[DFT-HSE06] cubic double perovskite WNiSr2O6: net magnetization = 0.20 Bohr magnetons per atom
[DFT-PBEsol] Hg2PbS2Se (I-4m2) (remark: without LO-TO splitting): maximum zone-center phonon frequency (no LO-TO splitting) = 244 cm^-1
[PET-MAD-S 1.6 (machine-learned potential)] Ge4Sn (I-4m2, #119): lowest zone-centre optic mode frequency (negative when imaginary) = 46.89 cm^-1
[DFT-PBE] Rb2BaZnF6 (P4/mmm): electron effective mass = 0.58 mₑ
[PW91] Al5GaN6 (P3m1, #156): calculated bandgap = 3.58 eV
[DFT (LDA)] SnAgF6 (P-1, #2), +3% biaxial strain in the (001) plane: volume per atom = 13.8 Å3/atom [lab value: unstrained SnAgF6 (P-1): volume = 14.73 Å³/atom (diffraction)]
[AM05] PbSrSn2Se6 (Imm2): heat of formation = -0.62 eV atom⁻¹
[DFT-r2SCAN] WTiO5 (C2, #5): heat of formation = -2.71 eV atom⁻¹
[DFT-r2SCAN] AlIn2As2Sb (P3m1, #156), -1.6% biaxial strain in the (0001) plane: total energy per atom referenced to zero strain = 5.537 meV per atom, direction-averaged in-plane stress σ_ip (positive for tension) = -1.964 GPa
[revPBE] Ni2Pt2GeSi3 (Pm, #6), +0.8% biaxial strain in the (001) plane: density of states N(E) averaged over approximately E_F ± 0.2 eV = 0.331 states/eV per atom
[WC] 2H-SiC (P63mc, #186), -1% uniaxial strain along [0001]: volume per atom = 10.3 Å3/atom [lab value: unstrained SiC (P63mc): volume = 10.34 Å³/atom (diffraction)]
[DFT-PBE] Al4In4As7Sb (Pm, #6) (remark: doubtful: the gap is so narrow that the bands may be inverted): directional harmonic mean hole mass ⟨1/m_h*⟩⁻¹ = 0.075 mₑ
[DFT-PBE] Nb2FeNaO6 (P4/mmm, #123): a-axis lattice constant = 3.972 Å, unit cell dimension c = 7.939 Å, theoretical density = 4.782 g/cm^3, average nearest-neighbor distance = 2.145 Å, shortest Fe nearest-neighbour distance = 2.770 Å, distance from iron to the furthest atom in its first coordination sphere = 2.808 Å
[WC] TiSiO4 (F-43m), at 4 GPa: electron effective mass = 3.38 mₑ
[DFT-r2SCAN] alpha-VAg3O4, -1.5% biaxial strain in the (001) plane: a-axis lattice constant = 9.921 Å, length of lattice vector b = 4.913 Å, unit cell dimension c = 10.36 Å, theoretical density = 6.380 g/cm^3, average nearest-neighbor distance = 1.910 Å, shortest O nearest-neighbour distance = 1.730 Å [lab value: VAg3O4 (C2/c): a = 10.176, b = 4.978, c = 10.214 Å (single crystal, 100 K, single-crystal X-ray diffraction, on the paper's own axes)]
[DFT-PBE] SnScSbTe4, 2D form (remark: doubtful): valence band maximum below the vacuum level = 4.48 eV